hexagonal HfNiGa [P$\bar{6}$2m, hexagonal], ε$_{biax}$ = -3% in the (0001) plane by DFT-r2SCAN -> mean atomic volume 15.0 Å^3/atom
FeNi3 [I4/mmm] by r2SCAN+rVV10 -> mean atomic volume 10.7 Å^3/atom [experiment: FeNi3 (Pm-3m): volume 11.14 Å³/atom (diffraction)]
D03 Cu$_3$Al, [111] axis strained uniaxially by +0.5% by DFT-r2SCAN -> mean atomic volume 12.1 Å^3/atom
In4NP2Sb [P3m1], P3m1 order with 30% unlike pairs by DFT-PBEsol -> mean atomic volume 24.7 Å^3/atom
monoclinic C$_{26}$H$_{16}$O$_2$ [P2$_1$/c, monoclinic], at 0.5 GPa by HSE06+D3 -> mean atomic volume 9.5 Å^3/atom [experiment: C26H16O2 (P21/c) at ambient pressure: volume 10.26 Å³/atom (296 K, diffraction)]
cubic LuPt$_2$Al [Fm$\bar{3}$m, cubic] by BEEF-vdW -> mean atomic volume 17.8 Å^3/atom
LaHgSbS [R-3m] by DFT-PBEsol -> mean atomic volume 27.9 Å^3/atom
monoclinic ordered WAl$_{0.5}$In$_{0.5}$S$_4$ [Cm, monoclinic] by DFT-PBEsol -> mean atomic volume 18.9 Å^3/atom